compound & space group & case & theory & remark & volume [Å³ per atom] & measured \\
\hline
SnCdZn2O4 & #156 & - & MACE-MPA-0 (machine-learned potential) & - & 15 & - \\
HgInAsSe & #160 & - & DFT-PBEsol & - & 29 & - \\
Ta2N & #162 & (0001) in-plane biaxial strain of +1.5% & DFT-HSE06 & - & 13 & - \\
Bi2Si3S9 & P63/m & - & rev-vdW-DF2 & - & 26 & - \\
Ca3CuN2O & #123 & under uniaxial strain of +1% in the [001] direction & DFT-r2SCAN & - & 15 & - \\
NbCo2 & I41/amd & - & PET-OMat-S (machine-learned potential) & - & 13 & NbCo2 (Fd-3m): volume 12.95 Å³/atom (diffraction) \\
MoRu6 & #12 & (001) in-plane biaxial strain of -0.8% & DFT-PBEsol & - & 14 & - \\
Ba3HfGeO7 & I4mm & - & MACE-MPA-0 (machine-learned potential) & - & 15 & - \\
InAlS3 & #194 & (10-10) in-plane biaxial strain of +2% & PET-MAD-S 1.6 (machine-learned potential) & - & 21 & - \\
InPS2 & #166 & - & DFT-r2SCAN & - & 23 & - \\
vacancy-ordered double perovskite K2SnCl6 & #225 & (001) in-plane biaxial strain of -1% & DFT (LDA) & - & 25 & unstrained K2SnCl6 (Fm-3m): volume 27.45 Å³/atom (diffraction) \\
C6Cl4O2 & #14 & - & rVV10 & - & 16 & volume 16.71 Å³/atom (123 K, diffraction) \\
Sc8C2N2Se3S & #12 & (001) in-plane biaxial strain of -1.5% & DFT-r2SCAN & - & 15 & - \\
ordered Zr0.8Ti0.2In & #123 & - & DFT-PBEsol & - & 21 & - \\
ZrTaNbMoS8 & #8 & - & rev-vdW-DF2 & - & 20 & - \\
LiYbTe2 & #166 & - & DFT-HSE06 & - & 28 & - \\
Ru5Ni2Si2Ge2 & #156 & - & DFT-PBEsol & - & 13 & - \\
Ba2AuAg3Ge4 & P-4m2 & - & PET-OMat-S (machine-learned potential) & - & 24 & - \\
La2AsN & #123 & under uniaxial strain of -1.2% in the [110] direction & DFT-r2SCAN & - & 24 & - \\
C6H5ClN2 & P-1 & - & HSE06+D3(BJ) & doubtful: the cell isn't fully relaxed & 12 & volume 12.61 Å³/atom (123 K, diffraction) \\
Sc4ZrFe5 & #123 & under an applied pressure of 2 GPa & r2SCAN+rVV10 & doubtful: the cell's symmetry or starting geometry may have kept it from a lower structure & 16 & - \\
MgZrF6 & #123 & ordered P4/mmm structure with 67% unlike-atom pairs & DFT-PBEsol & - & 16 & - \\
PtSTe & #216 & - & DFT-PBEsol & - & 25 & - \\
LaAu4Cd3 & #123 & - & DFT-HSE06 & - & 24 & - \\